Calculations on C₄H₄Cl₂ in P1̄ (at 1.5 GPa) with evGW@r²SCAN yield a calculated lowest direct bandgap of 5.696 eV.
With B3LYP, we obtain for In₇GaP₂As₆ in Pmm2 (under biaxial strain of +1% in the (001) plane) a calculated lowest direct bandgap of 0.715 eV.
Calculations on In5GaP4Sb2 in Pmm2 with SOGGA11-X yield a calculated lowest direct bandgap of 2.157 eV.
Calculations on Cs₂InBr₅ in P4/mmm (at the lattice parameters of Cs₂InCl₅) with PBEsol yield a calculated lowest direct bandgap of 1.540 eV.
With PBE0, we obtain for Ag₄CuAuV₂Te₈ in I4̄m2 a calculated lowest direct bandgap of 1.987 eV.
With HSE06, we obtain for Rb₂CaMgBi₂ in P4̄m2 a calculated lowest direct bandgap of 1.098 eV, a directionally averaged hole effective mass (harmonic mean) of 0.679 m_0, a modulus of rigidity (Hill average) of 10.69 GPa, a polycrystalline Young's modulus (Hill) of 26.70 GPa, a c11 of 37.78 GPa and a c12 of 6.21 GPa.
Calculations on C₈H₆F₃NO in P1̄ (at 1.5 GPa) with B3PW91 yield a calculated lowest direct bandgap of 4.730 eV.
Experimentally, GaTe0.5Se0.5 (alloy, monoclinic, C2/m) has a band gap of 1.8 eV (nanostructure, photoluminescence). With HSE06, we obtain for ordered GaTe₀.₅Se₀.₅ in Ima2 (biaxially strained by +3% in the (001) plane, cell otherwise fixed) a calculated lowest direct bandgap of 0.724 eV, a strain-induced change in total energy of 8.763 meV/atom and a direction-averaged in-plane stress σ_ip (positive for tension) of 1.716 GPa.